DFT results

| Compound | Symmetry | Case | experimental value | Method | Remark | Result |
|---|---|---|---|---|---|---|
| tantalum(IV) sulfide | R3̄m, no. 166 | two-dimensional structure, number of layers: 1 | TaS2 (P63/mmc): work function = 5.6 eV | DFT-PBE | - | work function φ 5.13 eV |
| MgHf₂O₅ | Cmcm, no. 63 | - | - | DFT-PBE | - | theoretical bandgap 4.85 eV |
| 1T-platinum diselenide | P3̄m1, no. 164 | two-dimensional structure, number of layers: 1 | - | DFT-PBE | - | E_vac − E_CBM 4.31 eV |
| In₅GaBAlP₈ | Pm, no. 6 | - | - | DFT-PBEsol | - | electron effective mass 0.22 m0 |
| titanium monosilicide | Cmmm, no. 65 | neutral interstitial H atom, cell size N_atoms = 32 | - | DFT-PBEsol | - | DOS within ~0.4 eV of E_F 0.576 states/eV per atom |
| Mg3Zn2O5 | C2/m | (100) surface, 13.0 Å film | - | DFT-PBE | doubtful: it includes the strain energy of another functional's geometry | surface energy σ 2.51 J m⁻² |
| ordered AlP₀.₅As₀.₅ | R3m, no. 160 | - | - | DFT-PBE | without LO-TO splitting | highest optical phonon frequency at Γ 432 cm^-1 |
| Na₅C₃N₆ | Im3̄m, no. 229 | - | - | DFT-PBE | doubtful: the average over energy may be far from the value at the Fermi level itself, and can even change the other way | DOS within ~0.4 eV of E_F 0.362 states/eV per atom |
| c-boron nitride(110) | - | film thickness 10.2 Å | - | rSCAN | doubtful: it includes the strain energy of another functional's geometry | surface energy σ 3.01 J m⁻² |
| MnCoGa₂ | I4/mmm, no. 139 | neutral Mn-on-Co antisite, 32-atom simulation cell, with respect to the elemental phases | - | DFT-PBEsol | - | formation enthalpy 0.35 eV |
| Fe2SeTe | Pmmn | (100) surface, 5.8 Å film | - | vdW-DF-cx | - | DOS within ~0.2 eV of E_F 1.009 states/eV per atom; spin polarization P close to the Fermi level -44.41 %; maximum local spin moment 1.680 μB |
| TaW₃S₆Te₂ | P3m1, no. 156 | I on the Te site (9-fold site), 1 in every 6 substituted | - | r2SCAN+D3(BJ) | - | energy of substitution -0.35 eV |
| AlB2-type LuB2 | P6/mmm | (11-20) surface, 9.6 Å film | - | DFT-r2SCAN | - | mean nearest-neighbor separation 2.040 Å; film thickness (nucleus to nucleus) 8.424 Å; shortest interatomic contact 1.651 Å |
| ZrGeSb | P4/nmm, no. 129 | neutral Zr self-interstitial, 24-atom simulation cell, with respect to the elemental phases | - | DFT-PBEsol | - | formation enthalpy 2.08 eV |
| Ni2Cu3 | Immm | - | - | DFT-PBE | - | a-axis length 2.526 Å; b-axis lattice constant 3.583 Å; c-axis lattice parameter 12.67 Å; ρ 8.917 g/cm3; mean nearest-neighbor separation 2.491 Å; shortest interatomic contact 2.482 Å |
| ordered Ge₁.₅Si₁.₅N₄ | P6̄, no. 174 | Ce on the Si site, 1 in every 6 substituted | - | MACE-MPA-0 (machine-learned potential) | - | energy of substitution 2.20 eV |